DFT results

According to HSE06, Ni3PdZr2HfSb4 (#6) (+1.6% biaxial strain in the (001) plane) has an electronic density of states near the Fermi level (within about 0.4 eV) of 0.312 states/eV per atom.
At the r²SCAN level, TiCrIrZn (F-43m) (spins parallel) shows an electronic density of states near the Fermi level (within about 0.4 eV) of 0.190 states/eV per atom, a spin polarization P close to the Fermi level of 27.53 % and a maximum spin magnetic moment on a single atom of 2.990 μ_B.
At the r²SCAN level, SrFeN2 (Cmce) (+1.5% biaxial strain in the (100) plane) shows an electronic density of states near the Fermi level (within about 0.4 eV) of 0.601 states/eV per atom, an elastic strain energy of 3.841 meV per atom and an average in-plane stress (σxx + σyy)/2 (tensile > 0) of 3.067 GPa.
According to r²SCAN, spinel Ti2MgO4 (-3.6% biaxial strain in the (111) plane, other dimensions held) has an electronic density of states near the Fermi level (within about 0.4 eV) of 0.529 states/eV per atom, an elastic strain energy of 40.56 meV per atom and an average in-plane stress (σxx + σyy)/2 (tensile > 0) of -17.45 GPa.
At the r²SCAN level, Ga4Mn (#229) shows an electronic density of states near the Fermi level (within about 0.4 eV) of 0.245 states/eV per atom and a maximum spin magnetic moment on a single atom of 2.004 μ_B. Experiment gives it an ordered moment of 0.8 μB (cubic PtHg4 type, for Mn, 1.5 K, neutron powder diffraction).
At the vdW-DF2 level, TiS2 (titanium disulphide) (#205) shows an electronic density of states near the Fermi level (within about 0.4 eV) of 0.856 states/eV per atom, a VRH shear modulus G of 41.15 GPa, an isotropic Young's modulus in the Voigt–Reuss–Hill (VRH) scheme of 107.4 GPa, an energy difference ΔE with respect to the octahedral 1T phase of 283.6 meV per atom, a Voigt-Reuss-Hill Poisson ratio ν_VRH of 0.305 and a longitudinal sound velocity vl (polycrystalline) of 6.775 km/s.
According to r²SCAN+rVV10, NiCoCl6 (#160) (remark: doubtful: the average over energy may be far from the value at the Fermi level itself, and can even change the other way) has an electronic density of states near the Fermi level (within about 0.4 eV) of 0.498 states/eV per atom.
According to AM05, Al2Cu3W (#194) has an electronic density of states near the Fermi level (within about 0.4 eV) of 0.454 states/eV per atom.
At the vdW-DF2 level, Ta4Zr4SiGe3 (#6) (on the lattice of Zr4Mo4SiGe3) shows an electronic density of states near the Fermi level (within about 0.4 eV) of 0.547 states/eV per atom.
According to rev-vdW-DF2, GePbC2 (#156) (at 1 GPa) has an electronic density of states near the Fermi level (within about 0.4 eV) of 0.128 states/eV per atom.
According to GGA-PBEsol, TaNb3W2Mo6 (Immm) has an electronic density of states near the Fermi level (within about 0.4 eV) of 0.510 states/eV per atom.
At the GGA-PBEsol level, GeBi3O7 (#20) (on the lattice of SnBi3O7) (remark: doubtful: the average over energy may be far from the value at the Fermi level itself, and can even change the other way) shows an electronic density of states near the Fermi level (within about 0.4 eV) of 0.322 states/eV per atom.
At the LDA level, W2VS4Se2 (P3m1) (spins ferromagnetic) shows an electronic density of states near the Fermi level (within about 0.4 eV) of 0.262 states/eV per atom, a spin polarization P close to the Fermi level of -1.99 % and a maximum spin magnetic moment on a single atom of 0.456 μ_B.
According to LDA, Zr4S2Se5Te (P3m1) (-1% biaxial strain in the (0001) plane) has an electronic density of states near the Fermi level (within about 0.4 eV) of 0.210 states/eV per atom.
According to r²SCAN, Cu2Ir4TiZr (#123) (at 2 GPa) has an electronic density of states near the Fermi level (within about 0.4 eV) of 0.708 states/eV per atom.
At the rev-vdW-DF2 level, ReMoS4 (#11) (at 8 GPa) shows an electronic density of states near the Fermi level (within about 0.4 eV) of 0.295 states/eV per atom.